DFT results

orthorhombic yttrium iridium platinum silicide Y$_{2}$IrPtSi$_{4}$ (Amm2, No. 38), Pt 4f7/2 core level by DFT-HSE06 -> core-level binding energy referenced to the Fermi level 71.61 eV
orthorhombic barium calcium magnesium arsenide BaCaMgAs$_{2}$ (Cmc2$_{1}$, No. 36), T/K = 600 by r2SCAN+rVV10 -> upper cut-off frequency enclosing 50% of the integrated spectral thermal conductivity κ(ω) 44 cm-1, upper cut-off frequency enclosing 90% of the integrated spectral thermal conductivity κ(ω) 130 cm-1
monoclinic gallium vanadium molybdenum oxide Ga$_{2}$VMoO$_{6}$ (C2/c, No. 15) by r2SCAN+U -> one-dimensional r.m.s. amplitude of vibration of gallium atoms at 298 K 0.071 Å, one-dimensional r.m.s. amplitude of vibration of vanadium atoms at 298 K 0.066 Å, one-dimensional r.m.s. amplitude of vibration of molybdenum atoms at 298 K 0.065 Å, one-dimensional r.m.s. amplitude of vibration of oxygen atoms at 298 K 0.084 Å
double perovskite Ba$_{2}$ZnMoO$_{6}$, T/K = 600 by DFT-r2SCAN -> third- to second-order force ratio F$_{3}$/F$_{2}$ in percent at classical thermal displacements 22, % of heat-carrying phonon scattering from 4ph processes 19, percentage of κ$_{lat}$ carried by phonon coherences 24
trigonal SrIrTeO$_{6}$ (P312, No. 149) by DFT-r2SCAN -> c$_{v}$ at 298 K 0.335 J/g·K
AgGaGeO4 (I-4) by DFT-r2SCAN -> Ag-projected mean phonon frequency 78 cm-1, Ga-projected mean phonon frequency 249 cm-1, Ge-projected mean phonon frequency 293 cm-1, O-projected mean phonon frequency 466 cm-1
rhombohedral MgZnSeS (R3m, No. 160), holes by r2SCAN with spin–orbit coupling -> absolute Seebeck coefficient S(T = 600 K) at doping level N = 1e+18 cm⁻³ 595 uV/K, absolute Seebeck coefficient S(T = 600 K) at doping level N = 1e+19 cm⁻³ 399 uV/K, absolute Seebeck coefficient S(T = 600 K) at doping level N = 1e+20 cm⁻³ 216 uV/K, absolute Seebeck coefficient S(T = 600 K) at doping level N = 1e+21 cm⁻³ 91 uV/K
orthorhombic sodium lithium telluride NaLiTe (Pnma, No. 62) by r2SCAN+rVV10 -> one-dimensional r.m.s. amplitude of vibration of sodium atoms at 298 K 0.153 Å, one-dimensional r.m.s. amplitude of vibration of lithium atoms at 298 K 0.146 Å, one-dimensional r.m.s. amplitude of vibration of tellurium atoms at 298 K 0.115 Å
tetragonal ordered BeSe$_{0.5}$S$_{0.5}$ (P-4m2, No. 115), holes by HSE06 with spin–orbit coupling -> maximum power factor per unit relaxation time (PF/τ) at 300 K 8.7 ×10¹⁰ W/(m K² s), maximum power factor per unit relaxation time (PF/τ) at 600 K 32 ×10¹⁰ W/(m K² s), maximum power factor per unit relaxation time (PF/τ) at 900 K 66 ×10¹⁰ W/(m K² s)
La3AgO6 (P2/m) by DFT-r2SCAN -> ΔE$_{hull}$ 0.0 meV atom⁻¹, crystal binding energy relative to isolated atoms 6.03 eV atom⁻¹, mass density 6.65 g/cm^3
trigonal CaMg$_{2}$(PO$_{4}$)$_{2}$ (P-3, No. 147) by DFT-r2SCAN (remark: without LO-TO splitting) -> highest Γ-point phonon frequency 1197 cm-1
rhombohedral potassium ytterbium selenide (KYbSe$_{2}$) (R-3m, No. 166) by r2SCAN+rVV10 -> atomic volume 28.1 Å3/atom; vs experimental value: volume 27.68 Å³/atom (293 K, diffraction)
RbNbO(AsO4)Cl (P4/nmm) by DFT-r2SCAN -> formation enthalpy -2.13 eV atom⁻¹
orthorhombic SiSe2 (Ibam), at 300 K by r2SCAN+rVV10 -> median mean free path of heat carriers 20 nm, median velocity of the phonons responsible for heat conduction 3.5 km/s, median relaxation time τ of the heat carriers 6.1 ps
CsDyMo2O8 (P2/c), at 300 K by DFT-r2SCAN -> phonon frequency below which 50% of the heat is carried for a grain size of 100 nm 66 cm-1, phonon frequency below which 90% of the heat is carried for a grain size of 100 nm 392 cm-1
orthorhombic CuAsS$_{2}$ (Pnma, No. 62) by r2SCAN+rVV10 -> Cu-projected mean phonon frequency 130 cm-1, As-projected mean phonon frequency 144 cm-1, S-projected mean phonon frequency 252 cm-1
β-triboron silicide by DFT-r2SCAN -> static ε$_{r}$ 12.0
triclinic barium tetrapolyphosphate (Ba$_{3}$P$_{4}$O$_{13}$) (P-1, No. 2), holes by r2SCAN with spin–orbit coupling (remark: The holes are so heavy that they may hop rather than move in bands, which the calculation assumes) -> absolute Seebeck coefficient S(T = 600 K) at doping level N = 1e+18 cm⁻³ 775 uV/K, absolute Seebeck coefficient S(T = 600 K) at doping level N = 1e+19 cm⁻³ 577 uV/K, absolute Seebeck coefficient S(T = 600 K) at doping level N = 1e+20 cm⁻³ 378 uV/K, absolute Seebeck coefficient S(T = 600 K) at doping level N = 1e+21 cm⁻³ 180 uV/K
hexagonal cesium chromium fluoride CsCrF$_{4}$ (P-62m, No. 189) by r2SCAN+U and HSE06 -> ε$_{∞}$ 2.26, ε$_{0}$ − ε$_{∞}$ 3.87, refractive index n 1.50, optical birefringence 0.013, below-gap reflectance 0.040, electronic polarizability α$_{e}$ 7.31 Å³ per formula unit
Ag2FeGeSe4 (Pmn21), at 300 K by DFT-r2SCAN -> lattice component of thermal conductivity (κ$_{l}$) 0.92 W/m·K, lattice thermal conductivity κ$_{pure}$ of isotopically pure material 0.93 W/m·K, phonon thermal conductivity κ$_{ph}$ in grains of size 100 nm 0.64 W/m·K, lattice component of thermal diffusivity 0.58 mm²/s, volumetric specific heat at constant volume 1.60 MJ/(m³ K), C$_{v}$-weighted anharmonic phonon linewidth as % of frequency 4.7
monoclinic LiAlAs$_{2}$O$_{7}$ (C2, No. 5) by DFT-r2SCAN -> conduction-band Fröhlich electron–phonon coupling constant 2.26, electron-polaron binding energy E$_{b}$ 160 meV, polaronic electron mass 0.74 m₀, Frohlich coupling strength for holes 6.46, mean polar LO phonon energy 68 meV
KAlTe2 (I4/mcm), electrons by HSE06 with spin–orbit coupling -> absolute Seebeck coefficient S(T = 900 K) at doping level N = 1e+18 cm⁻³ -528 uV/K, absolute Seebeck coefficient S(T = 900 K) at doping level N = 1e+19 cm⁻³ -334 uV/K, absolute Seebeck coefficient S(T = 900 K) at doping level N = 1e+20 cm⁻³ -175 uV/K, absolute Seebeck coefficient S(T = 900 K) at doping level N = 1e+21 cm⁻³ -87 uV/K
calcium metagermanate wollastonite (P-1, No. 2) by DFT-r2SCAN -> pressure coefficient dω/dp of the highest optical phonon 8.0 cm-1/GPa, γ$_{i}$ of the highest-frequency mode 0.73, lowest mode Grüneisen constant from 50 cm-1 upwards -3.5, bulk modulus B 86 GPa; vs experimental value: bulk modulus 82 GPa (wollastonite)
orthorhombic ruthenium monoboride (RuB) (Immm, No. 71) by DFT-r2SCAN -> vib. free energy (50 K) 72 meV atom⁻¹, vib. free energy (100 K) 71 meV atom⁻¹, vib. free energy (200 K) 64 meV atom⁻¹, vib. free energy (298 K) 51 meV atom⁻¹, vib. free energy (600 K) -27 meV atom⁻¹, vib. free energy (1000 K) -184 meV atom⁻¹
RbCu3S2 (C2/m) by DFT-r2SCAN -> max. phonon frequency 325 cm-1, average phonon frequency 146 cm-1, Debye temp. (from avg. phonon frequency) 281 K, widest gap in the phonon density of states 30 cm-1, zero-point energy correction 27.2 meV atom⁻¹, c$_{v}$ at 298 K 0.416 J/g·K
trigonal ordered W$_{0.5}$Mo$_{0.5}$Se$_{2}$ (P-3m1, No. 164), T/K = 600 by r2SCAN+rVV10 -> upper cut-off frequency enclosing 50% of the integrated spectral thermal conductivity κ(ω) 70 cm-1, upper cut-off frequency enclosing 90% of the integrated spectral thermal conductivity κ(ω) 120 cm-1
6H-perovskite Ba$_{3}$TmRu$_{2}$O$_{9}$ by r2SCAN and HSE06 -> frequency of the strongest IR mode 602 cm-1, maximum IR mode intensity 4025 km/mol, total infrared intensity 16434 km/mol, highest polar longitudinal optical phonon frequency 730 cm-1
rhombohedral ordered Ga$_{0.25}$Al$_{1.75}$O$_{3}$ (R-3, No. 148), holes by r2SCAN with spin–orbit coupling -> absolute Seebeck coefficient S(T = 900 K) at doping level N = 1e+18 cm⁻³ 848 uV/K, absolute Seebeck coefficient S(T = 900 K) at doping level N = 1e+19 cm⁻³ 649 uV/K, absolute Seebeck coefficient S(T = 900 K) at doping level N = 1e+20 cm⁻³ 451 uV/K, absolute Seebeck coefficient S(T = 900 K) at doping level N = 1e+21 cm⁻³ 254 uV/K
gallium(III) antimonide (GaSb) by r2SCAN+rVV10 and r2SCAN -> peak center of the strongest Raman line 227 cm-1, average electronic contribution to the dielectric constant 15.17; vs experimental value: electronic permittivity 14.44 (cubic, 298 K)
monoclinic copper iron vanadium oxide CuFeV$_{4}$O$_{12}$ (C2, No. 5) by r2SCAN+U and HSE06 -> highest polar longitudinal optical phonon frequency 982 cm-1
orthorhombic La$_{3}$O$_{2}$F$_{5}$ (Pnma, No. 62) by DFT-r2SCAN -> frequency of the strongest IR mode 284 cm-1, maximum IR mode intensity 442 km/mol, total infrared intensity 4990 km/mol, highest polar longitudinal optical phonon frequency 549 cm-1
Ag3Rh(PO4)2 (C2/m) by r2SCAN with spin–orbit coupling -> intrinsic Seebeck coefficient along the direction of highest electrical conductivity at 900 K -502 uV/K, undoped Seebeck coefficient along the second-best conducting direction at 900 K -453 uV/K, Seebeck coefficient S of the undoped material at 900 K along the principal axis of lowest conductivity -481 uV/K